## trisodium phosphate [I-42m], lattice parameters set to Ag3PO4 values
DFT (PBEsol) results
electron effective mass m*: 0.50 m0

## Sr2SI2 [R-3m]
BEEF-vdW results
atomic volume: 40 Å3/atom

## lead mercury sulfide Pb3HgS4 [P4/mmm]
MS-B86bl results
density of states N(E) averaged over approximately EF ± 0.2 eV: 0.070 states/eV per atom

## ZnPbSSe [R3m]
PET-OMAD-S (machine-learned potential) results
softest optical mode frequency at q = 0 (negative if unstable): -30.81 cm-1

## Cs-Li-Tl-Bi compound CsLiTlBi [R3m]
MACE-MPA-0 (machine-learned potential) results
atomic volume: 39 Å3/atom

## ilmenite-type calcium stannate, -1.5% biaxial strain parallel to (0001)
r2SCAN meta-GGA results
remark: doubtful
hole effective mass mh* harmonically averaged over directions: 2.486 m0

## TlKIn2O2 [Cm]
HSE06 hybrid DFT results
calculated energy gap: 0.0 eV

## ReSTe [F-43m], +1.5% uniaxial strain along [110]
HSE06 hybrid DFT results
calculated direct band gap: 1.030 eV

## Pd-Pt-Ni compound Pd3Pt2Ni3 [R3m], under 8 GPa
DFT (PBEsol) results
atomic volume: 13 Å3/atom

## K3SeF [Pm-3m], on the lattice of K3TeF
DFT (PBEsol) results
C44: 10.33 GPa
VRH Poisson's ratio: 0.194
longitudinal wave velocity of the polycrystalline aggregate: 3.629 km s⁻¹
transverse sound velocity vt of the polycrystalline aggregate: 2.236 km s⁻¹
Debye characteristic temperature from elastic data: 240.5 K

## Zn2MgCa3N2Sb2 [Pm]
DFT (PBEsol) results
formation energy per atom: -0.7 eV atom⁻¹

## 4H-germanium, [0001], [11-20] shear strain component = +3%
MACE-MPA-0 (machine-learned potential) results
E_strained − E_unstrained: 2.615 meV per atom
stress in shear: 1.180 GPa

## hafnium molybdenum nitride Hf3MoN3 [R3m], under 1.5 GPa
DFT (PBEsol) results
density of states N(E) averaged over approximately EF ± 0.2 eV: 0.745 states/eV per atom

## ReFe [Pmma], on the lattice of MnFe
HSE06 hybrid DFT results
density of states N(E) averaged over approximately EF ± 0.2 eV: 0.527 states/eV per atom
Fermi-surface average of vF: 6.650 10⁵ m/s

## vanadium titanium rhenium sulfide V2TiReS8 [Pmm2]
HISS results
net magnetic moment μ: 0.1 μB/atom

## palladium arsenide Pd5As [C2/m]
DFT (PBEsol) results
calculated energy gap: 0.0 eV
experimental value: Pd5As (complex): band gap 0 eV (a metal, no gap)

## GaYI2Cl2 [P-1], +2% biaxial strain parallel to (001)
r2SCAN+rVV10 results
calculated direct band gap: 2.072 eV

## Ag-In-Sn compound Ag9InSn2 [P-6m2]
DFT-LDA results
density of states N(E) averaged over approximately EF ± 0.4 eV: 0.305 states/eV per atom

## RuSi2 [P4/mmm]
HSE06 hybrid DFT results
remark: doubtful: it includes the strain energy of another functional's geometry
formation energy per atom: -0.5 eV atom⁻¹
experimental value: RuSi2 (phase not stated): formation enthalpy -16 kcal/mol (298 K)

## MnIr3 [I4/mmm], spins parallel
v2-sregTM results
density of states N(E) averaged over approximately EF ± 0.4 eV: 0.919 states/eV per atom
spin polarisation in the vicinity of the Fermi level: 24.26 %
highest spin magnetic moment among all atomic sites: 2.609 Bohr magnetons

## vanadium hafnium tantalum telluride VHfTaTe6 [R3]
rev-vdW-DF2 results
mass per unit volume: 7.933 g/cm^3
average nearest-neighbor distance: 2.772 Å
cell parameter a: 6.514 Å
lattice parameter c: 20.09 Å
average Te-site bond length (3 nearest neighbors): 2.803 Å

## Fe-Ir-Al compound FeIr2Al4 [I4/mmm]
DFT (PBEsol) results
atomic volume: 14 Å3/atom

## strontium yttrium tantalate [P21/c], under 12 GPa
r2SCAN meta-GGA results
largest Sr–ligand distance in the first coordination shell: 2.851 Å
relative volume variation: -6.637 %

## TiBr2Cl [Amm2], lattice parameters set to ZrBr2Cl values
HSE06+D3 results
calculated direct band gap: 1.837 eV

## Ga4In3BN8 [P3m1]
HSE06 hybrid DFT results
calculated energy gap: 1.4 eV

## BiKSTe [R3m], ordered R3m structure with 33% unlike-atom pairs
DFT (PBEsol) results
atomic volume: 31 Å3/atom

## PbMg2Cl6 [P-31m], +3.38% shear strain between [1-100] and [11-20]
HSE12s results
photon energy at which the absorption coefficient reaches 10 μm⁻¹: 5.321 eV
reflectance at 589 nm: 9.282 %
n(589 nm): 1.876
extinction coefficient at 589 nm: 0.000
n(193 nm): 2.510
extinction coefficient at 193 nm: 0.880

## P3Se2S2 [C2/m]
r2SCAN meta-GGA results
formation energy per atom: 0.2 eV atom⁻¹

## L12 Pt3Fe
r2SCAN meta-GGA results
remark: not the ground state
cell parameter a: 3.891 Å
mass per unit volume: 18.07 g/cm^3
average nearest-neighbor distance: 2.751 Å
shortest Pt nearest-neighbour distance: 2.751 Å
largest Pt–ligand distance in the first coordination shell: 2.751 Å
experimental value: a = 3.866 Å (X-ray powder diffraction), density 18.42 g/cm³ (isoferroplatinum, calculated from X-ray cell)

## Fe-Al compound Fe7Al [Fm-3m], lattice parameters set to Ni7Al values
revTPSS results
density of states N(E) averaged over approximately EF ± 0.2 eV: 1.173 states/eV per atom
spin polarisation in the vicinity of the Fermi level: 0.16 %
highest spin magnetic moment among all atomic sites: 2.157 Bohr magnetons

## Sn2TaS3Se3 [P3m1], lattice parameters set to TaPt2S3Se3 values
vdW-DF3-opt1 results
density of states N(E) averaged over approximately EF ± 0.2 eV: 0.233 states/eV per atom

## CaCoSb2 [P4/nmm], at 8 GPa
DFT (PBEsol) results
cell parameter a: 4.156 Å
lattice parameter c: 9.233 Å
mass per unit volume: 7.133 g/cm^3
average nearest-neighbor distance: 2.736 Å
shortest Sb nearest-neighbour distance: 2.475 Å
largest Sb–ligand distance in the first coordination shell: 3.156 Å